| formula | space group | system | experiment | functional | result |
|---|---|---|---|---|---|
| CsCuO2 | Fd-3m | - | CsCuO2 (Cmcm): volume 21.59 Å³/atom (diffraction) | r2SCAN+rVV10 | volume per atom 18.2 Å³/atom |
| NO2Si | R3 | - | - | DFT-r2SCAN | volume per atom 14.7 Å³/atom |
| KO6Ru3 | P-1 | - | - | r2SCAN+rVV10 | E_f -1.26 eV/atom |
| HgN4P2 | I-4 | - | - | DFT-HSE06 | calculated band-gap energy 3.62 eV |
| CoPt2Zn | I4/mmm | - | - | DFT-r2SCAN | calculated band-gap energy 0.00 eV |
| BaMnN2 | Cmce | - | - | DFT-r2SCAN | maximum magnetic moment on an individual atom 1.93 μ_B; magnetic polarization J 0.00 T; abs((N_↑ − N_↓)/(N_↑ + N_↓)) at E_F 0.0 %; energy change from FM to the most stable non-FM ordering -128 meV per magnetic atom |
| Br2Pb | P21/m | - | Br2Pb (Pnma): band gap 4.1 eV (8 K, two-photon excitation spectroscopy); Br2Pb (orthorhombic, Pnma): density 6.69 g/cm³ (298 K) | HSEsol | calculated minimum direct energy gap 3.74 eV; density ρ 6.19 g cm⁻³ |
| S3Sc2 | Fddd | - | - | DFT-r2SCAN | high-frequency dielectric constant ε_∞ (r2SCAN) 7.12 |
| BeCoSi | Imm2 | NSP calculation | - | DFT-r2SCAN | E_f -0.32 eV/atom |
| Fe2TiO4 | Imma | - | Fe2TiO4 (ulvöspinel, Fd-3m): density 4.78 g/cm³ (specific gravity of mineral) | DFT-r2SCAN | density ρ 4.89 g cm⁻³; cohesive energy per atom 5.77 eV/atom |
| O6ScW2 | Pc | - | - | r2SCAN+U | volume per atom 11.7 Å³/atom |
| F6Rh | Im-3m | - | - | DFT-r2SCAN | calculated minimum direct energy gap 1.59 eV |